Calculated properties

Ni₂V₂O₇ (nickel pyrovanadate) [C2/c, monoclinic] was studied in PBEsol+DMFT (remark: not the ground state), where its largest lasting magnetic moment of any d shell in the paramagnetic regime equals 1.838 μB and its largest equal-time local magnetic moment of any d shell equals 1.889 μB. CoRuSi [P4/nmm, tetragonal] (-1.5% biaxial strain in the (001) plane) was studied in PBEsol+DMFT, where its largest lasting magnetic moment of any d shell in the paramagnetic regime equals 0.297 μB, its largest equal-time local magnetic moment of any d shell equals 1.487 μB and its mass enhancement factor equals 1.460. Zr2Ru6C [Fm-3m] (on the lattice of Ti2Ru6C) was studied in PBEsol, where its calculated Eg equals 0.00 eV. Co2NiCuAl4 [Amm2] was studied in LDA (remark: doubtful: it includes the strain energy of another functional's geometry), where its ΔEf equals -0.57 eV per atom. Within PBEsol, NiAs-type SnPt is found to have an elastic stiffness coefficient c13 of 96.51 GPa, an elastic stiffness coefficient c33 of 307.5 GPa, an elastic stiffness coefficient c44 of 64.80 GPa, a Poisson's ratio (Voigt–Reuss–Hill average) of 0.355, a longitudinal sound speed in the polycrystalline material of 4.029 km s⁻¹ and a transverse acoustic velocity vT in polycrystalline form of 1.911 km s⁻¹. Ga₃Nb₄ [P6/mmm, hexagonal] was studied in HSE06, where its calculated Eg equals 0.00 eV. Within PBEsol, Cd₂PbS₃ [P3m1, trigonal] (remark: doubtful) is found to have an electron effective mass m* of 0.33 mₑ. Within r²SCAN, BiGaIr₂Nb₂ [I4̄2d, tetragonal] (on the lattice of Nb2Co2GaBi) is found to have a GH of 86.15 GPa, an E_VRH of 237.5 GPa, an elastic stiffness coefficient c11 of 425.6 GPa, an elastic stiffness coefficient c12 of 275.3 GPa and an elastic stiffness coefficient c13 of 275.3 GPa. In the lab, C5H6IN3O2 (P212121) shows a = 6.702, b = 9.243, c = 13.476 Å (173 K, diffraction, on the paper's own axes). Within r2SCAN+D3(BJ), C₅H₆IN₃O₂ [P2₁2₁2₁, orthorhombic] (at 2 GPa) is found to have a cell length a of 6.590 Å, a length of lattice vector b of 8.277 Å, a c of 13.45 Å, a density of 2.419 g/cc, a ⟨dNN⟩ of 1.199 Å and a shortest center-to-vertex distance in the O coordination polyhedron of 1.230 Å. Within LAK, HfIr5Sn4 [P4/mmm] (remark: doubtful) is found to have a N(E) within ~0.2 eV of EF of 0.532 states/eV per atom. Bi4Sb2Se9 [Cm] was studied in PET-OMat-S+D3(BJ) (machine-learned potential), where its lowest q = 0 optical phonon frequency ν_opt (minus sign if imaginary) equals 41.64 cm^-1. La₂AsN [Fd3̄m, cubic] was studied in WC (remark: doubtful: it includes the strain energy of another functional's geometry), where its relative energy vs. P4/mmm ordering equals -231.8 meV atom⁻¹.